With PET-OMat-S (machine-learned potential), we obtain for tetragonal MgCuP (No. 129) a C44 of 53.82 GPa and a Poisson's ratio (Voigt–Reuss–Hill average) of 0.289. Calculations on the (112̄0) facet of trigonal MgPbSnS₃ (No. 156) (thickness t = 7.9 Å) with HISS yield a calculated Eg (direct) of 2.373 eV. Calculations on the (110) facet of tetragonal Mg₅AgIn₄ (No. 123) (thickness t = 6.9 Å) with PET-OMat-S (machine-learned potential) yield a surface formation energy of 0.5 J/m2. With HSE06@PBE, we obtain for BiAlB2O6 (C2) a calculated VBM–CBM gap of 5.6 eV. With r2SCAN meta-GGA, we obtain for a neutral Sb-site vacancy (site 2 of 2) in monoclinic In₃NPSb (No. 8) (36-atom supercell, referenced to the pure elements) an energy of formation of 0.7 eV. With DFT (PBEsol), we obtain for N replacing O (4-fold site) in monoclinic ScHf₂NbO₈ (No. 5) (site fraction 1/16) a net spin magnetisation per cell of 1 Bohr magnetons and a maximum spin magnetic moment on a single atom of 0.444 Bohr magnetons. With r2SCAN meta-GGA, we obtain for the (110) facet of alpha-zirconium monosilicide (No. 62) (thickness t = 6.6 Å) a surface formation energy of 1.9 J/m2. With HSE06 hybrid DFT, we obtain for neutral antisite Bi on the Te sublattice (3-fold site) in a sheet of Bi₂Sb₂Se₃Te₃ (20-atom simulation cell) (remark: doubtful) a CBM depth below vacuum of 4.9 eV. With PBEsol+SOC, we obtain for orthorhombic ZrFe₄SiGe (No. 65) a net magnetic moment μ of 0.5 μ_B/atom. With DFT (PBEsol), we obtain for the (010) facet of monoclinic MgZn₃SeTe₃ (No. 8) (thickness t = 4.3 Å) a CBM depth below vacuum of 3.0 eV. Calculations on Cu replacing Ge (next to 4 Ge, 1 Nb, 5 Si and 4 Ti) in monoclinic Ti₃NbGe₅Si₃ (No. 3) (site fraction 1/15) with optB86b-vdW yield a DOS within ~0.4 eV of EF of 0.398 states/eV per atom. Calculations on the (010) facet of monoclinic K₂HOCl (No. 11) (thickness t = 8.3 Å) with DFT (PBEsol) yield a CBM depth below vacuum of 1.2 eV. Calculations on ScSbNi2O6 (R3) with OFR2 yield a maximum spin magnetic moment on a single atom of 1.518 Bohr magnetons. When it is measured, the ordered moment is 1.72 μB (for Ni, 4 K, neutron powder diffraction). Calculations on the (100) surface of Sc2Pd3Au4 (C2/m) (8.6 Å film) with DFT-LDA (remark: doubtful: it includes the strain energy of another functional's geometry) yield a surface formation energy of 1.9 J/m2. With r2SCAN meta-GGA, we obtain for a free-standing 2D crystal of NaAlP₂Se₆ a VBM depth below vacuum of 6.4 eV. With HSEsol, we obtain for the (101̄0) facet of hexagonal ZrRhAs (No. 189) (thickness t = 5.7 Å) (remark: doubtful: it includes the strain energy of another functional's geometry) a surface formation energy of 2.3 J/m2. With optB88-vdW, we obtain for the (111) facet of cubic AuAg₃In₈ (No. 221) (thickness t = 3.8 Å) a calculated VBM–CBM gap of 0.0 eV. Calculations on the (100) facet of tetragonal AgCu₇ (No. 139) (thickness t = 3.7 Å) with r2SCAN meta-GGA yield a WF of 4.6 eV. With r2SCAN meta-GGA, we obtain for the (100) surface of TiRhCu2 (I4/mmm) (5.3 Å film) a DOS within ~0.2 eV of EF of 0.729 states/eV per atom. With r2SCAN+D3(BJ)-ATM, we obtain for Sc3AlAs4S16 (I-4) a highest Γ-point phonon frequency of the simulation cell of 470.5 1/cm. With r2SCAN meta-GGA, we obtain for the (112̄0) facet of hexagonal Ir₃Zn (No. 187) (thickness t = 6.8 Å) a calculated VBM–CBM gap of 0.0 eV. With HSE06 hybrid DFT, we obtain for the (100) facet of monoclinic InGeTe₃ (No. 11) (thickness t = 11.1 Å) a calculated VBM–CBM gap of 0.0 eV. With r2SCAN+D3(BJ)-ATM, we obtain for a neutral N-site vacancy (site 1 of 6) in trigonal YSc₄InN₆ (No. 156) (36-atom supercell, referenced to the pure elements) an energy of formation of 3.9 eV. Calculations on the (100) facet of orthorhombic Ti₂RuCoSi₂ (No. 31) (thickness t = 5.7 Å) with HSE06 hybrid DFT yield a DOS within ~0.2 eV of EF of 0.308 states/eV per atom.